Computed values

According to PBEsol+D3, BaSrCl₄ (barium strontium chloride) [P4/mmm] has a mean atomic volume of 29.5 Å³ per atom. In the lab, LaC2 (I4/mmm) shows a volume of 16.95 Å³/atom (diffraction). According to SevenNet-0 (machine-learned potential), tetragonal LaC2 [I4/mmm] has a mean atomic volume of 17.1 Å³ per atom. According to r2SCAN meta-GGA, Ga₃Al₂InN₆ (gallium aluminum indium nitride) [P31m] has a mean atomic volume of 11.6 Å³ per atom. According to Stillinger-Weber (force field), Hg₂Zn₂SeSTe₂ [Pm] has a mean atomic volume of 26.7 Å³ per atom.